Calculations on Ru5Al3 (P-6m2) with HSEsol yield a theoretical band gap Eg of 0.00 eV.

With SCAN+rVV10, we obtain for the titanium molybdenum telluride TiMoTe4 (Pmmn) (using the ZrMoTe4 cell parameters) a theoretical band gap Eg of 0.00 eV.

Calculations on BaMgPd2Ag2 (P-3m1) with HSE06 hybrid DFT yield a theoretical band gap Eg of 0.00 eV.

Calculations on the tantalum ruthenium silicide TaRu5Si4 (P4/mmm) (at 8 GPa) with DFT (PBEsol) yield a theoretical band gap Eg of 0.00 eV.

As measured, unstrained GaSb (zincblende, F-43m) has a band gap of 0.81 eV (4 K). With HSE12s, we obtain for GaSb (R-3m) (-1% uniaxial strain along [0001]) a theoretical band gap Eg of 0.51 eV.

Calculations on ordered ScP0.5Sb0.5 (P4/mmm) with r2SCAN meta-GGA yield a theoretical band gap Eg of 0.00 eV.

With AM05, we obtain for the indium tantalum aluminum boride In2TaAlB8 (P6/mmm) a theoretical band gap Eg of 0.00 eV.

With rSCAN, we obtain for calcite (CaCO3) (+2.25% isotropic strain within the (10-10) plane) a theoretical band gap Eg of 5.60 eV.

With HSE06 hybrid DFT, we obtain for intermetallic Ba2Hg3Ga (Pmm2) a theoretical band gap Eg of 0.00 eV.

Calculations on Sr2ZrAlO6 (Fm-3m) with OFR2 yield a theoretical band gap Eg of 0.00 eV.

Calculations on intermetallic TaMn4Rh (F-43m) with r²SCAN+rVV10 yield a theoretical band gap Eg of 0.00 eV.

With CAM-B3LYP, we obtain for B2PSb (R3m) (under uniaxial strain of +1.5% in the [0001] direction, other dimensions fixed) a theoretical band gap Eg of 4.08 eV.

With HSEsol+SOC, we obtain for Zn2Sn2Bi3As (C2) a theoretical band gap Eg of 0.00 eV.

Calculations on the barium rhodium cobalt arsenide BaRhCoAs2 (I-4m2) with TASK yield a theoretical band gap Eg of 0.00 eV.

With WC, we obtain for intermetallic ScCu3 (Fm-3m) (using the ScZn3 cell parameters) a theoretical band gap Eg of 0.00 eV.

With revPBE0, we obtain for MgY2F8 (C2/m) (+3% uniaxial strain along [010]) a theoretical band gap Eg of 10.44 eV.

With DFT (PBEsol), we obtain for Si3C (Imm2) (-1.5% isotropic strain within the (001) plane) a theoretical band gap Eg of 0.00 eV.

Calculations on the nickel cadmium zinc oxide NiCd2Zn3O6 (R3) with HSE06 hybrid DFT (remark: doubtful) yield a theoretical band gap Eg of 1.19 eV.

With HISS, we obtain for CoAuBi3 (P21/m) a theoretical band gap Eg of 0.00 eV.

With LC-ωPBE, we obtain for ordered AlP0.25As0.75 (R3m) (at 4 GPa) a theoretical band gap Eg of 6.87 eV.

With HSE06 hybrid DFT, we obtain for SrPbMo2O8 (I-4) a theoretical band gap Eg of 4.16 eV.

With HSE06 hybrid DFT, we obtain for ordered Ge0.5Sn0.5Se (C2/m) a theoretical band gap Eg of 0.00 eV.

Calculations on MgCd2HgS2Se2 (Pm) with HSE06 hybrid DFT yield a theoretical band gap Eg of 1.62 eV.

With r2SCAN meta-GGA, we obtain for the lanthanum aluminum platinum germanide La4AlPt3Ge4 (C2) a theoretical band gap Eg of 0.00 eV.